isoferroplatinum (FePt3) (+1.6% uniaxial deformation along [111]) was studied in r2SCAN (remark: not the ground state), where its cell volume per atom equals 14.8 Å³/atom. Experimentally, unstrained FePt3 (Pm-3m) has a volume of 14.42 Å³/atom (diffraction).
Within PBEsol, Hf5ZrSe8 [P1] (-1% uniaxial deformation along [001]) is found to have a cell volume per atom of 21.2 Å³/atom.
digallium trisulfide [Cm] (-0.8% uniaxial deformation along [001]) was studied in MACE-MPA-0 (machine-learned potential), where its cell volume per atom equals 25.1 Å³/atom. Experiment gives unstrained Ga2S3 (Cc) a volume of 21.34 Å³/atom (294 K, diffraction).
ZrNbMn4 [F-43m] (uudd state) was studied in GAM (remark: doubtful), where its cell volume per atom equals 16.0 Å³/atom.
C22H18O2 [P-1] (at a pressure of 1 GPa) was studied in CHGNet 0.3.0+D3(BJ) (machine-learned potential) (remark: doubtful: it relaxed to a cell whose proportions differ from the given one's by over 8%), where its cell volume per atom equals 8.0 Å³/atom. As measured, C22H18O2 (P-1) at ambient pressure has a volume of 9.35 Å³/atom (100 K, diffraction).
Within rev-vdW-DF2, AuSe2Br6 [P-1] (at a pressure of 3 GPa) is found to have a cell volume per atom of 26.6 Å³/atom.
C8H8BrNO2 [P21] (at 4 GPa) was studied in r²SCAN+D3(BJ)-ATM, where its cell volume per atom equals 8.7 Å³/atom. As measured, C8H8BrNO2 (P21) at ambient pressure has a volume of 10.97 Å³/atom (296 K, diffraction).
Within r2SCAN, Li7TaO6 [R3] is found to have a cell volume per atom of 9.1 Å³/atom.
Ni4TiSi3 [Cmm2] was studied in PBEsol, where its cell volume per atom equals 11.6 Å³/atom.
Within LDA, Y2ScAlO6 [R-3] is found to have a cell volume per atom of 10.9 Å³/atom.
Within SG4, Ni2IrPtCu2Al2 [P-4m2] is found to have a cell volume per atom of 12.5 Å³/atom.
Within rVV10, C8H12O4 [P-1] (at a pressure of 8 GPa) is found to have a cell volume per atom of 6.5 Å³/atom. In experiments on C8H12O4 (P-1) at ambient pressure, the volume is 8.83 Å³/atom (296 K, diffraction).
Ta3Ni [Pm-3n] was studied in HSE06, where its cell volume per atom equals 16.3 Å³/atom.
Within HSE12s, TaMo3Ir2Co2 [Fmm2] is found to have a cell volume per atom of 13.9 Å³/atom.
Hf2Te3OCl4 [Cm] was studied in HSE06+D3, where its cell volume per atom equals 26.3 Å³/atom.
Within PET-OMAD-S (machine-learned potential), CaCu2Se2 [P-3m1] is found to have a cell volume per atom of 18.8 Å³/atom.